When RhTi (R$\bar{3}$m) is calculated with LAK, the volume is 15.9 Å³ per atom. In experiments on RhTi (P4/mmm), the volume is 14.95 Å³/atom (diffraction).